Simulation summary

1. Y2SiSe [R-3m]: SevenNet-0 (machine-learned potential) volume 25.1 Å³/atom
2. Mg6ZnBeS8 [Amm2]: r²SCAN volume 21.1 Å³/atom
3. CoBaO2 [P3121]: r²SCAN volume 16.7 Å³/atom [lab value: volume 16.62 Å³/atom (diffraction)]
4. bismuth selenide iodide (BiSeI) [Pnma]: r²SCAN volume 35.1 Å³/atom [lab value: volume 32.34 Å³/atom (293 K, diffraction)]
5. Zn2BaAsSb [P4/nmm]: r²SCAN volume 24.4 Å³/atom
6. In4CuLiP2S4 [Pmn21]: GGA-PBEsol volume 22.7 Å³/atom
7. Ti2HfN2 [Immm]: r²SCAN volume 12.3 Å³/atom
8. RhCrTa4 [P2/m]: r²SCAN volume 16.2 Å³/atom
9. CuTeSeCl [P21/c]: rVV10 volume 26.0 Å³/atom
10. Hg3SnSe4 [Pmn21]: HSE volume 31.4 Å³/atom
11. LaRhAsF [P4/nmm]: PET-MAD-S 1.6 (machine-learned potential) volume 17.7 Å³/atom
12. Ba3SiCl2 [Immm]: GGA-PBEsol volume 34.1 Å³/atom
13. AlY3 [Pm-3m]: r²SCAN volume 27.4 Å³/atom
14. SbVO4 [Cmc21]: GGA-PBEsol volume 12.5 Å³/atom
15. Zn4SiGe3O12 [P-1]: MACE-MPA-0 (machine-learned potential) volume 9.4 Å³/atom
16. Mo3W [Fm-3m]: EAM (force field) volume 15.8 Å³/atom